Simulation summary

r²SCAN gives half-Heusler MnIrSb [F-43m] a formation energy of -0.39 eV/atom. r²SCAN+rVV10 gives tetragonal RaNiC₂ [P4₁22] a formation energy of 0.01 eV/atom. r²SCAN predicts that CsNb16C8P4Se8 [P-6m2] has a formation energy of -0.95 eV/atom. r²SCAN0 predicts that triclinic Sr₈Ca₇PdO₁₆ [P-1] has a formation energy of -2.85 eV/atom. r²SCAN predicts that PdAl2 [Fm-3m] has a formation energy of -0.63 eV/atom. r²SCAN predicts that tetragonal Zr₁₁Ge₅O₃₂ [P-4] has a formation energy of -3.14 eV/atom. r²SCAN+rVV10 gives CsIr4Al3Ge [P4/nmm] a formation energy of -0.75 eV/atom. r²SCAN gives orthorhombic CsKLa₂Th₂Ti₂O₁₂ [Pmma] a formation energy of -3.49 eV/atom. r²SCAN predicts that Y(BF4)3 [P63/m] has a formation energy of -3.42 eV/atom. r²SCAN+D4 gives tetragonal VO(AsO₄) [P4/n] a formation energy of -1.90 eV/atom. r²SCAN gives Mg8Ni7RuRh8In8 [F-43m] a formation energy of -0.39 eV/atom. r²SCAN+rVV10 predicts that trigonal Cd(OH)Cl [P-3m1] has a formation energy of -1.26 eV/atom. In the lab, Cd(OH)Cl (P63mc) shows a formation enthalpy of -498 kJ/mol (powder, 298 K, observed value from the National Bureau of Standards thermochemical tables). HSEsol gives orthorhombic Sc₁₇InTe₉S₁₈ [Imm2] a formation energy of -1.83 eV/atom. r²SCAN predicts that tetragonal NaAlGeO₄ [I-4] has a formation energy of -2.41 eV/atom. HSE gives monoclinic Pb₅Zr₄TiO₁₅ [Cm] a formation energy of -2.50 eV/atom. r²SCAN+U gives cubic SrMnO₃ a formation energy of -2.51 eV/atom. r²SCAN gives monoclinic Ti₁₀O₉ [C2/m] a formation energy of -2.58 eV/atom. r²SCAN gives orthorhombic K₂BaAu₄ [Pmma] a formation energy of -0.53 eV/atom. r²SCAN gives triclinic Mn₁₁CoP₂₃N [P1] a formation energy of -0.37 eV/atom. r²SCAN+rVV10 gives tetragonal Ba₄GeTe₂ [I-42d] a formation energy of -1.48 eV/atom. r²SCAN+rVV10 predicts that trigonal YAgTe₂ [P3m1] has a formation energy of -1.05 eV/atom. r²SCAN predicts that triclinic Na₃GaO(O₂)₂ [P-1] has a formation energy of -1.30 eV/atom. r²SCAN gives cubic Y₃ScO₆ [Ia-3] a formation energy of -3.85 eV/atom. r²SCAN+rVV10 gives HgTlIn2P4 [I-42m] a formation energy of -0.01 eV/atom. r²SCAN+D4 gives monoclinic TaO(AsO₄) [Cc] a formation energy of -2.25 eV/atom. r²SCAN predicts that cubic Sc₃Ru₂ZnN [Fd-3m] has a formation energy of -0.81 eV/atom. r²SCAN+rVV10 predicts that cubic Mg₁₂Zn₃TcTe₁₆ [I-43m] has a formation energy of -0.80 eV/atom. r²SCAN gives Ba6Ca5Au4Si2 [Amm2] (no spin) a formation energy of -0.51 eV/atom. r²SCAN gives monoclinic Nb₁₀O₂₃ [C2/m] a formation energy of -2.84 eV/atom. r²SCAN predicts that monoclinic LuHfTaN₄ [P2₁] has a formation energy of -1.73 eV/atom. r²SCAN+U+rVV10 gives hexagonal CuGeO₃ [P-62m] a formation energy of -1.41 eV/atom. r²SCAN+rVV10 predicts that tetragonal ZnAu₂SnS₄ [I-4] has a formation energy of -0.30 eV/atom.